r2SCAN meta-GGA predicts that ScZrInN (space group P6̄m2) has an atomic volume of 17.3 Å³/atom.
Experiment gives SbTeI (phase not stated) an optical gap of 1.25 eV (along c, light polarised E parallel to c). HSE06 hybrid DFT predicts that antimony telluroiodide (SbTeI) (space group C2/m) has a calculated Eg of 1.19 eV.
HSE06 hybrid DFT predicts that HfSeS (space group P3m1) has a calculated minimum direct energy gap of 2.46 eV.
r2SCAN's bands fitted to HSE06's (with spin-orbit coupling) gives ZnBe₃Se₄ (space group I4̄2m) (temperature: 300, bands: hse06, carriers: holes, doping: 19) a HSE06+SOC band gap of the bands used of 3.39 eV.
In the lab, LaMnO3 (orthorhombic, Pnma) shows an ordered moment of 3.7 μB (for Mn, 4.2 K). r2SCAN meta-GGA gives LaMnO3 (space group R-3c) a largest atomic magnetic moment of 3.39 μB, a saturation magnetisation μ_0M_s of 0.78 T, an abs(P(EF)) of 100 % and an energy advantage of parallel spin alignment over the best alternative arrangement of 57 meV per magnetic atom.
When Mg0.5Cd0.5 (Pmma) is measured, the volume is 21.31 Å³/atom (diffraction). r2SCAN meta-GGA gives ordered Mg₀.₅Cd₀.₅ (space group Pm3̄m) an atomic volume of 20.9 Å³/atom.
phonons alone in PBEsol, at 300 K predicts that FeSi-type ZrSb has an electron mean free path at 300 K of 9.5 nm.
r2SCAN meta-GGA predicts that yttrium indium oxide (YInO₃) (space group R3c) has an optical permittivity ε_opt of 4.11, a min ω_opt(Γ) of 142 cm^-1 and a highest phonon frequency at Γ with the non-analytical term correction of 615 cm^-1.
r2SCAN meta-GGA predicts that MgAl2Se4 (space group R-3m) has an optical permittivity ε_opt of 5.07, a min ω_opt(Γ) of 39 cm^-1 and a highest phonon frequency at Γ with the non-analytical term correction of 477 cm^-1.
r2SCAN meta-GGA gives KLiSiS₃ (space group P2₁/c) a calculated minimum direct energy gap of 3.04 eV.
r2SCAN meta-GGA gives ThCuSbO (space group P4/nmm) a net magnetic moment μ of 0.00 μB/atom.
r2SCAN+rVV10, for the best-conducting or the mean polarisation predicts that RaInSn₄ (space group P6/mmm) has a lowest plasmon energy ħω_p (highest-conductivity or averaged polarization) of 11.34 eV.